Computed values

[HSE06] CsLiTlBi (space group R3m): formation energy per atom = -0.4 eV/atom
[LDA] Li2MgCd3Sc2Te8 (space group C2): CBM effective mass = 0.49 m_e
[GGA-PBEsol] CoAg (space group P-3m1): density of electronic states g(E) within roughly 0.2 eV on either side of the Fermi level = 0.579 states/eV per atom, avg. Fermi velocity vF = 4.807 10⁵ m/s, spin polarisation near the Fermi level = -47.66 %, arithmetic mean of the Voigt and Reuss shear moduli = 55.82 GPa, E_Hill = 149.6 GPa, C11 = 257.3 GPa
[r²SCAN] FeCoGa (space group I4mm), neutral Fe-on-Co antisite, 27-atom cell: density of electronic states g(E) within roughly 0.4 eV on either side of the Fermi level = 0.586 states/eV per atom, spin polarisation near the Fermi level = -51.86 %, net μ_spin per cell = 39.79 Bohr magnetons, maximum site-projected spin moment = 2.878 Bohr magnetons
[r2SCAN+SOC] Sc2HfGa5 (space group I4mm), Vac_Sc^{0} defect, 64-atom supercell, elemental reference states (remark: doubtful: it includes the strain energy of another functional's geometry): formation energy = 2.4 eV
[BLYP] Ti3Ir2NiIn2Al (space group Amm2), (010) surface, 19.0 Å film: work function φ = 4.0 eV
[vdW-DF2] W2STe3 (space group P-3m1): formation energy per atom = -0.1 eV/atom
[SOGGA] InAuNiSn (space group C2/m), (010) surface, 4.1 Å film: density of electronic states g(E) within roughly 0.2 eV on either side of the Fermi level = 0.571 states/eV per atom
[r²SCAN] Ta7V6(10-11) surface (space group R-3m), film 8.6 angstroms in thickness: average distance from each atom to its closest neighbor = 2.583 Å, distance between the top and bottom atomic planes of the slab = 7.808 Å, minimum interatomic distance = 2.150 Å
[GGA-PBEsol] Co2Zr3Si4 (space group C2/m), Hf_Zr defect (13-fold site), 1 of 9 replaced: density of electronic states g(E) within roughly 0.4 eV on either side of the Fermi level = 0.600 states/eV per atom
[r2SCAN+rVV10] Sr2NiCu(11-20) surface (space group R3m), film 6.2 angstroms in thickness: density of electronic states g(E) within roughly 0.2 eV on either side of the Fermi level = 0.813 states/eV per atom
[OFR2] RbMgBi (space group P4/nmm): formation energy per atom = -0.5 eV/atom
[HSE06] Ge3C, (11-20)-oriented slab, approx. thickness: 7 Å, orientation: {110} (parent cubic basis), substitution: Sn for outermost Ge: work function φ = 4.3 eV
[GGA-PBEsol] HgBiAs, (11-20)-oriented slab, thickness ≈ 8 Å: calculated VBM–CBM gap = 0.6 eV
[MACE-MPA-0 (machine-learned potential)] Fe3Co (space group Cmmm), Vac_Co^{0} defect, supercell of 32 atoms, under cobalt-rich conditions: formation energy = 2.1 eV
[AM05] α-germanium telluride (space group R3m): calculated widest band gap in the vicinity of the Fermi level = 0.526 eV, calculated energy separation between the highest filled and lowest empty states = 0.526 eV; vs lab value: band gap 0.6 eV (distorted rock salt)
[optPBE-vdW] Fe3Co4Pt3Ni2 (space group Pm), Cu substituting for Ni (13-fold site), 1 in 6 (remark: doubtful: it includes the strain energy of another functional's geometry): substitution energy = 0.2 eV
[GGA-PBEsol] Cs2CaCd2O4 (space group C2/m), As substituting for O (6-fold site), 1 in 12 (remark: doubtful): calculated widest band gap in the vicinity of the Fermi level = 0.297 eV
[r²SCAN] MoO3-II (space group P21/m), Sn substituting for Mo, 1 in 8: net μ_spin per cell = 2 Bohr magnetons, maximum site-projected spin moment = 0.860 Bohr magnetons
[HSE03] CoPt3, (111) film, about 11 Å thick, with Zn for the outermost Co: density of electronic states g(E) within roughly 0.2 eV on either side of the Fermi level = 0.586 states/eV per atom, spin polarisation near the Fermi level = 2.76 %, maximum site-projected spin moment = 2.525 Bohr magnetons
[r2SCAN+SOC] Pd3Al (space group P4/mbm), Ga_Al defect, 1 of 8 replaced: density of electronic states g(E) within roughly 0.4 eV on either side of the Fermi level = 0.545 states/eV per atom
[GGA-PBEsol] InAuZrTe3(010) surface (space group Cmcm), film 14.9 angstroms in thickness: density of electronic states g(E) within roughly 0.2 eV on either side of the Fermi level = 0.161 states/eV per atom
[r²SCAN] Gd3Ag3Si2Ge (space group P-62m): bulk modulus K = 89 GPa
[HSE06] KCdFCl2 (space group P2_1/m), Vac_Cd^{0} defect, periodic cell with 30 atoms: calculated widest band gap in the vicinity of the Fermi level = 4.013 eV, calculated energy separation between the highest filled and lowest empty states = 4.013 eV
[HSEsol] NiAu4Ag(101) surface (space group P4/mmm), film 11.1 angstroms in thickness: density of electronic states g(E) within roughly 0.2 eV on either side of the Fermi level = 0.368 states/eV per atom
[HSE06] BaZnP2O7 (space group P-1), Ga substituting for Zn, 1 in 4: substitution energy = 1.7 eV
[HSE06] Sr2Pt4CuAl3 (space group P-4m2), Vac_Al^{0} defect (4-fold site), periodic cell with 30 atoms: density of electronic states g(E) within roughly 0.4 eV on either side of the Fermi level = 0.335 states/eV per atom
[r²SCAN] La3Ti4O12 (space group Amm2), Vac_La^{0} defect (site 1 of 3), periodic cell with 38 atoms: average outward displacement of the defect's nearest neighbors = 0.121 Å, displacement d_max of the most displaced host atom = 0.290 Å
[LDA] In5AlN2As4 (space group P3m1), neutral H interstitial, 36-atom cell: density of electronic states g(E) within roughly 0.4 eV on either side of the Fermi level = 0.128 states/eV per atom
[PET-MAD-S 1.6 (machine-learned potential)] Mg2AgInS4 (space group Cm): arithmetic mean of the Voigt and Reuss shear moduli = 16.27 GPa, E_Hill = 44.29 GPa, Poisson's ratio (Voigt–Reuss–Hill average) = 0.361, polycrystalline longitudinal sound velocity = 4.616 km s⁻¹, transverse elastic wave velocity in the polycrystal = 2.150 km s⁻¹, Debye temperature from elastic constants = 251.4 K
[r2SCAN+SOC] Cu2ZnSnSe4 (space group I-42m), B substituting for Sn, 1 in 4: calculated energy separation between the highest filled and lowest empty states = 0.000 eV
[r2SCAN+rVV10] cadmium telluride(100) surface (space group Pbca), film 7.8 angstroms in thickness: ionisation energy = 5.7 eV; vs lab value: CdTe (phase not stated): ionisation energy 5.78 eV (p-type, quoted as hole affinity)